Q: What does DFT-LDA give for the (112̄0) facet of TlInS₂-III [P6₃/mmc, no. 194] (5.7 Å thick)?
A: The ionisation energy is 4.91 eV.

Task: estimate the DFT-LDA result for the (112̄0) facet of InAlNSb [R3m, no. 160] (7.7 Å thick).
Answer: ionisation energy 4.70 eV

Q: What does HSE06@PBE give for an ultrathin sheet of trigonal In₂S₃ [P3̄m1, no. 164] (2L)?
A: The ionisation energy is 7.36 eV.

Task: estimate the DFT (PBEsol) result for the (100) facet of YNbO₄ [P2₁, no. 4] (10.2 Å thick).
Answer: ionisation energy 6.82 eV

Task: estimate the DFT-LDA result for a slab model of the (001) surface of MgO (~8 Å thick).
Answer: ionisation energy 5.53 eV

Task: estimate the DFT-LDA result for the (110) facet of rutile GeO₂ [P4₂/mnm, no. 136] (12.5 Å thick).
Answer: ionisation energy 8.21 eV

Task: estimate the PBE+D3 result for an ultrathin sheet of InGaS₂ [P3̄m1, no. 164] (1L nanosheet) (remark: doubtful).
Answer: ionisation energy 6.14 eV

Task: estimate the DFT-LDA result for the (100) surface of Na4MgTe2Cl2 [I4/mmm] (5.9 Å film).
Answer: ionisation energy 4.95 eV

Q: What does MS2 give for the (110) facet of GaP (9.7 Å thick)?
A: The ionisation energy is 5.60 eV.
Measurements on it find an ionisation energy of 5.95 eV ((110) face).

Task: estimate the PBE+D3(BJ) result for an ultrathin sheet of Bi₂Sb₂Se₃S₃ [Cm, no. 8] (2L) (remark: doubtful).
Answer: ionisation energy 5.68 eV

Task: estimate the HSE06@PBE result for the (110) facet of ZnTe (6.5 Å thick).
Answer: ionisation energy 5.77 eV
When the (110) surface of ZnTe (F-43m) is measured, the ionisation energy is 5.76 eV ((110) face).

Task: estimate the HSE06@PBE result for an ultrathin sheet of GeBiSbTe₄ [P2₁/m, no. 11] (2L).
Answer: ionisation energy 4.78 eV